1. Tl$_{2}$O (R$\bar{3}$m): r2SCAN meta-GGA atomic volume 23.8 Å³/atom [measured: volume 22.51 Å³/atom (diffraction)]
2. D03 Fe$_{3}$Si: MS2 stiffness matrix element C33 331 GPa, stiffness matrix element C44 182 GPa, stiffness matrix element C66 182 GPa [measured: C44 135 GPa (single crystal, 293 K, ultrasonic)]
3. spinel Co$_{3}$O$_{4}$: r2SCAN+rVV10 heat of formation -1.41 eV/atom [measured: formation enthalpy -1.26 eV/atom (298 K)]
4. zircon-type VYbO$_{4}$: r2SCAN0 atomic volume 12.7 Å³/atom [measured: volume 12.87 Å³/atom (diffraction)]
5. B2 IrY (Pm$\bar{3}$m): BLYP lattice parameter a 3.484 Å [measured: a = 3.4 Å (diffraction)]
6. PrNi5 (P6/mmm): vdW-DF3-opt2 atomic volume 13.9 Å³/atom [measured: volume 14.12 Å³/atom (diffraction)]
7. rock-salt EuSe (Fm-3m): B3LYP total magnetic moment per atom 3.50 μB/atom [measured: saturation moment per atom 3.5 μB (rock salt, 0 K, saturation magnetisation)]
8. berthierite (FeSb$_{2}$S$_{4}$) (Pnma): revPBE (remark: it relaxed far from the starting structure) m$_{spin}$(Fe) 3.14 μ_B
9. Gd$_{5}$Si$_{3}$ (P6$_{3}$/mcm): r2SCANh heat of formation -0.73 eV/atom
10. low-temperature argyrodite SnAg$_{8}$Se$_{6}$: SCAN (remark: it relaxed far from the starting structure) lattice parameter a 8.027 Å, length of lattice vector b 7.805 Å, length of lattice vector c 11.022 Å [measured: a = 11.07 Å (β', 298 K, on the paper's own axes)]
11. tellurantimony (Sb$_{2}$Te$_{3}$): revPBE (remark: it relaxed far from the starting structure; without LO-TO splitting) highest optical phonon frequency at Γ 165 cm^-1 [measured: highest zone-centre phonon 165 cm⁻¹ (rhombohedral, Raman spectroscopy)]
12. Zr$_{2}$La$_{2}$O$_{7}$ pyrochlore: MS2 stiffness matrix element C33 279 GPa, stiffness matrix element C44 91.5 GPa, stiffness matrix element C66 91.5 GPa